At the MACE-MPA-0 (machine-learned potential) level, Al4 Mn1 Rh2 (P4/mmm) shows a formation energy per atom of -0.73 eV/atom.
According to MS-B86bl, F6 Sr1 V1 (Fm-3m) has a cell volume per atom of 20.2 Å³/atom.
At the rev-vdW-DF2 level, Ti4GeSe10 (P-3m1) (on the lattice of Ti4SnSe10) shows a near-Fermi-level density of states (DOS, window half-width ≈ 0.4 eV) of 0.392 states/eV per atom.
According to r2SCAN meta-GGA, Pt5AgSi (P4/mmm) has an a-axis length of 3.924 angstrom, a unit-cell parameter c of 7.105 angstrom, a crystal density of 16.87 g/cc and a ⟨d<sub>NN</sub>⟩ of 2.536 angstrom.
According to r2SCAN meta-GGA, Rh2 Si2 U1 (I4/mmm) (ε<sub>biax</sub> = +1.2% in the (110) plane) has a calculated bandgap energy of 0.00 eV.
At the SevenNet-0 (machine-learned potential) level, Ce1 Ni1 Si1 (P6<sub>3</sub>/mmc) shows a C<sub>44</sub> of 26.28 GPa, a Poisson's ratio (Hill) of 0.432, an isotropic aggregate V<sub>P</sub> of 4.302 km/s, a polycrystalline transverse sound velocity of 1.490 km/s and a Debye temperature Θ<sub>D</sub> from the average sound velocity of 189.9 K.
At the HSE06 hybrid DFT level, Cu2 Ga2 La1 (P4/nmm) shows a calculated bandgap energy of 0.00 eV.
At the DFT (PBEsol) level, Au1 Ni8 Pd1 Sn2 (P3m1) shows a formation energy per atom of -0.07 eV/atom.
According to DFT-LDA, Cu1 Mg2 O4 Pb1 (Pmm2) has a calculated bandgap energy of 0.00 eV.
At the HISS level, Fe1 Hf1 Si1 (P4/nmm) shows a near-Fermi-level density of states (DOS, window half-width ≈ 0.2 eV) of 0.317 states/eV per atom, a G<sub>Hill</sub> of 106.6 GPa, a Young's modulus (Voigt–Reuss–Hill average) of 261.5 GPa, a C<sub>11</sub> of 328.6 GPa, a C<sub>12</sub> of 86.62 GPa and a C<sub>13</sub> of 87.37 GPa.
At the GLLB-SC level, Mg3Ga2P4 (C2/c) (at 6 GPa) shows a hole conductivity effective mass (directional harmonic mean) of 0.462 m_e.
According to r2SCAN meta-GGA, Ca2Pb (Pnma) has a crystal density of 4.865 g/cc, a ⟨d<sub>NN</sub>⟩ of 3.226 angstrom, a cell parameter along the b axis of 5.116 angstrom, a unit-cell parameter c of 9.593 angstrom and an average distance from the Pb site to its 10 nearest neighbors of 3.504 angstrom. In the lab, it shows a = 8.072, b = 5.1, c = 9.647 Å (cell quoted from ICSD entry 58920, on the paper's own axes).
At the HSE06 hybrid DFT level, D022 VAl3 (I4/mmm) (+2% biaxial strain in the (110) plane, other dimensions held) shows a calculated bandgap energy of 0.00 eV.
At the LDA (VWN) level, Al5 Hf1 Ni2 (I4/mmm) (ε<sub>biax</sub> = -3% in the (001) plane) shows a near-Fermi-level density of states (DOS, window half-width ≈ 0.2 eV) of 0.269 states/eV per atom.
According to PET-OMat-S (machine-learned potential), Ni6Al5Ge (Cmmm) has a G<sub>Hill</sub> of 63.21 GPa, a Young's modulus (Voigt–Reuss–Hill average) of 167.2 GPa, a Poisson's ratio (Hill) of 0.322, an isotropic aggregate V<sub>P</sub> of 6.133 km/s, a polycrystalline transverse sound velocity of 3.140 km/s and a Debye temperature Θ<sub>D</sub> from the average sound velocity of 456.4 K.
According to HSE06 hybrid DFT, Cr1 Mo1 P2 (P-6m2) (ordered P-6m2 structure with 6% unlike-atom pairs) (remark: doubtful: it includes the strain energy of another functional's geometry) has an energy measured from that of the P-6m2 ordering with an unlike-pair fraction of 12% of 2.965 meV atom⁻¹.